Computed values

PBEsol gives SrAuIn3 (space group I4mm) a heat of formation of -0.48 eV per atom.
SevenNet-0 (machine-learned potential) gives tetragonal Ca$_4$PbO$_5$ (space group I4, no. 79) an elastic tensor component C$_{44}$ of 52.55 GPa, a VRH Poisson's ratio of 0.264, a speed of sound (longitudinal, polycrystalline) of 5.571 km s⁻¹, a polycrystalline shear wave velocity of 3.156 km s⁻¹ and a Debye temperature (elastic) of 423.0 K.
HSE06 predicts that orthorhombic Sn$_2$Te (space group Cmcm, no. 63) has a calculated band gap of 0.00 eV.
r²SCAN+D4 gives cubic mercurous fluoride (HgF) (space group Fm$\bar{3}$m, no. 225) a calculated band gap of 0.00 eV.
PET-OMAD-S (machine-learned potential) gives hexagonal lithium nitride (Li$_3$N) (space group P6/mmm, no. 191) (+2% equibiaxial strain in (0001)) a volume per atom of 11.2 A^3/atom. In the lab, unstrained Li3N (P6/mmm) shows a volume of 11.36 Å³/atom (diffraction).
rVV10 predicts that cubic tantalum carbide (-0.8% equibiaxial strain in (001)) has a density of states within about 0.2 eV of the Fermi energy of 0.314 states/eV per atom, a Fermi-surface average of v$_F$ of 9.603 10⁵ m/s, a strain energy per atom of 4.175 meV per atom and an average in-plane stress (tensile positive) of -6.854 GPa.
r2SCAN predicts that orthorhombic TiMoAs$_2$ (space group Pmc2$_1$, no. 26) (ε_[001] = +1%, uniaxial) has a largest Ti–ligand distance in the first coordination shell of 2.945 Å and a mean ε$_{trans}$ of -0.305 %.
PBEsol predicts that LiHTe (space group Pmc21) (+1.5% biaxial strain in the (100) plane) (remark: doubtful) has an average electron effective mass of 0.51 m_e.
r2SCAN gives orthorhombic Ca$_3$YNP$_2$ (space group Immm, no. 71) (ε_[001] = +1.5%, uniaxial) a cell parameter a of 4.555 Å, a b-axis length of 4.583 Å, a lattice parameter c of 15.09 Å, a mass per unit volume of 3.006 g/cm3, a nearest-neighbor distance averaged over all atoms of 2.555 Å and a minimum distance from N to its nearest neighbors of 2.278 Å.
HSE06 predicts that tetragonal Mn$_2$GeAl (space group P4/mmm, no. 123) has a density of states within about 0.2 eV of the Fermi energy of 0.446 states/eV per atom, a spin polarization near E$_F$ of -56.03 % and a largest atomic spin magnetic moment of 3.234 μB.
mBJ predicts that double perovskite Ba$_2$YSbO$_6$ (sheared by +2.25% between the [110] and [001] axes) (remark: doubtful) has a harmonic average of the effective mass of holes over crystal directions of 1.661 m_e.
LAK predicts that tetragonal Lu$_2$WMo (space group P4mm, no. 99) has a calculated band gap of 0.00 eV.
SevenNet-0 (machine-learned potential) gives tetragonal Pt$_2$CuAl (space group P4/mmm, no. 123) a volume per atom of 14.2 A^3/atom.
HSE06 predicts that LiB3S5 (space group P1) has a volume per atom of 18.4 A^3/atom.
HSE06 predicts that hexagonal VCo$_3$ (space group P6$_3$/mmc, no. 194) (+3% equibiaxial strain in (0001)) has a calculated band gap of 0.00 eV.
LDA gives SrSn2Se3 (space group Immm) a calculated E$_g$^dir of 0.744 eV.